Computed values

Calculations on a PbSb2Te4(0001) slab (space group R-3m, rhombohedral) with r2SCAN yield a surface energy of 0.04 J/m2. With HSE06, we obtain for ScInO3 (space group R3c, rhombohedral) a calculated band gap of 4.49 eV. With an estimate of Ce³⁺'s light (r2SCAN+U ΔSCF and a learned potential's force constants, scaled to measurement), we obtain for elpasolite Cs2LiLuCl6 an estimated energy of Ce³⁺'s 5d-4f emission of 3.51 eV. With HSE06, we obtain for KCuTe (space group P4/nmm, tetragonal) a calculated least direct gap of 1.81 eV and a calculated band gap with spin-orbit coupling of 1.60 eV. Calculations on Zr3AlN (space group Cmcm, orthorhombic) with r2SCAN+rVV10 yield a formation energy of -1.12 eV/atom. Calculations on Li2CdGeS4 (space group Pmn21) with HSE06 yield a calculated least direct gap of 3.50 eV. When it is measured, the optical gap is 3.1 eV (at an unstated temperature, by diffuse reflectance). With r2SCAN for the defects, against the other code's G0W0 band edges, we obtain for spinel ZnGa2O4 a n-type doping limit below G0W0's conduction-band bottom of -0.41 eV. With r2SCAN, we obtain for a SmTiCo11(101) slab (space group Imm2, orthorhombic) a surface energy of 2.17 J/m2.